DFT results

Calculations on H6SeSBr2 (R3m, rhombohedral) (under biaxial strain of +0.5% in the (0001) plane) with rev-vdW-DF2 (remark: doubtful) yield a harmonic mean of the directional hole effective masses of 0.794 m0.
With PBEsol, we obtain for SnIn2Ag4Sb (Pm, monoclinic) a formation energy per atom of 0.01 eV atom⁻¹.
Calculations on Ti2HfSe6 (C2/m, monoclinic) with rev-vdW-DF2 yield a formation energy per atom of -1.19 eV atom⁻¹.
With r2SCAN+rVV10, we obtain for WMoS2Se2 (P-6m2) a V/N of 19.3 Å³/atom.
Calculations on NiSc5Mg4 (P4/mmm, tetragonal) (+2% uniaxial strain parallel to [001]) with vdW-DF-C09 yield a V/N of 21.4 Å³/atom.
Calculations on CdB2O4 (I4/m, tetragonal) with LDA yield a calculated Eg^dir of 3.392 eV.
Calculations on Al3Fe2RhZr3 (P-62m, hexagonal) with HSE06 (remark: without LO-TO splitting) yield an ω_max(Γ) of 350 cm^-1.
With GW (G₀W₀@r2SCAN), we obtain for MoSr3O6 (C2/m, monoclinic) (at 10 GPa) a calculated band gap of 3.99 eV.
Calculations on GaCr2C MAX phase (P63/mmc, hexagonal) with PBEsol yield an electronic density of states near the Fermi level (within about 0.2 eV) of 0.819 states/eV per atom, a GH of 130.7 GPa, an aggregate Young's modulus Y (VRH) of 322.8 GPa, an elastic constant C11 of 355.5 GPa, an elastic constant C12 of 91.54 GPa and an elastic constant C13 of 142.5 GPa.
With HSE06, we obtain for ZnSe (R3m, rhombohedral) ((0001) biaxial strain, ε∥ = +1.5%, ε⊥ = 0) an avg. NN distance rNN of 2.487 angstrom, a shortest Zn–neighbor distance in the first coordination shell of 2.484 angstrom and a distance from Zn to its farthest first-shell neighbor of 2.496 angstrom.
With r²SCAN, we obtain for Al4GaP5 (I-4) a bulk modulus K of 91 GPa.
With GAM, we obtain for Ta3Mn8Zn (P3m1) (remark: doubtful: it includes the strain energy of another functional's geometry) a formation energy per atom of 0.18 eV atom⁻¹.
Calculations on ordered WGe0.5Sn1.5 (Cm, monoclinic) with PET-OMAD-S (machine-learned potential) yield a bulk modulus K of 148 GPa.
With PET-OMat-S (machine-learned potential), we obtain for Ti2GaN (P63/mmc) (+0.75% uniaxial strain along [0001]) a V/N of 13.2 Å³/atom.
With PBEsol, we obtain for V2RbCsN4 (F-43m, cubic) (under biaxial strain of -3.6% in the (001) plane) a calculated Eg^dir of 0.481 eV.
Calculations on Pd5Ba6O15 (R32, rhombohedral) with r²SCAN yield a density ρ of 6.651 g/cm^3, an avg. NN distance rNN of 2.150 angstrom, a lattice constant a of 9.973 angstrom, a lattice parameter c of 13.88 angstrom and a mean distance between the palladium site and the 6 closest atoms of 2.082 angstrom.
With r²SCAN, we obtain for TaGaO4 (C2/m, monoclinic) a V/N of 12.5 Å³/atom.
With r²SCAN, we obtain for orthorhombic IrSi (+4.5% uniaxial strain parallel to [010]) an electronic density of states near the Fermi level (within about 0.2 eV) of 0.490 states/eV per atom, a strain energy per atom of 7.792 meV per atom and a uniaxial stress (tension positive) of 3.067 GPa.
With HSE06, we obtain for InCd3 (Pm-3m, cubic) a calculated band gap of 0.00 eV.
Calculations on Pt3Fe4Mn (Pm, monoclinic) (under biaxial strain of +2% in the (001) plane) with rMS-RPBEl yield an electronic density of states near the Fermi level (within about 0.4 eV) of 0.731 states/eV per atom and a largest single-site spin moment (m_max) of 3.407 Bohr magnetons.
Calculations on CuMgSTe (P4/mmm, tetragonal) (at 1.5 GPa) with PBEsol+D3(BJ) yield a calculated band gap of 0.00 eV.
Calculations on Al5N3PAs (R3m) (at 5 GPa) with PBEsol (remark: doubtful: the cell's symmetry or starting geometry may have kept it from a lower structure) yield a V/N of 13.4 Å³/atom.
With HSE06, we obtain for Al3Ag3Co2 (P4/mmm, tetragonal) a calculated band gap of 0.00 eV.
Measurements on MoN (P63mc) find a volume of 10.01 Å³/atom (diffraction). With SevenNet-l3i5 (machine-learned potential), we obtain for delta1-MoN a V/N of 10.3 Å³/atom.
Calculations on AlFe3Ti2 (P4/mmm, tetragonal) (+2% uniaxial strain parallel to [001]) with EAM (force field) yield a strain energy per atom of 0.569 meV per atom and a uniaxial stress (tension positive) of 0.629 GPa.
Calculations on NbAu3Te4 (P-42m, tetragonal) with MACE-MPA-0 (machine-learned potential) yield a formation energy per atom of -0.14 eV atom⁻¹.
Calculations on AlNiCoNb (F-43m, cubic) (under biaxial strain of -0.5% in the (001) plane) with PBEsol yield a V/N of 12.8 Å³/atom.
Calculations on a nanosheet of PbI2 (biaxial strain ε∥ = -1%) with rSCAN yield an electron affinity of 3.77 eV.
Calculations on Sn2Ir (Fm-3m, cubic) (under biaxial strain of +1.6% in the (001) plane) with HSEsol yield an electronic density of states near the Fermi level (within about 0.2 eV) of 0.359 states/eV per atom and an avg. Fermi velocity vF of 8.680 10⁵ m/s.
With SCAN, we obtain for Ag2MgC2O6 (P-3, trigonal) an electron band mass of 0.64 m0.
With MACE-MPA-0 (machine-learned potential), we obtain for Al3CoHf2 (Cmmm, orthorhombic) a V/N of 16.6 Å³/atom.
Calculations on Ag5Ta (C2/m, monoclinic) with HSE06 yield an electronic density of states near the Fermi level (within about 0.2 eV) of 0.358 states/eV per atom.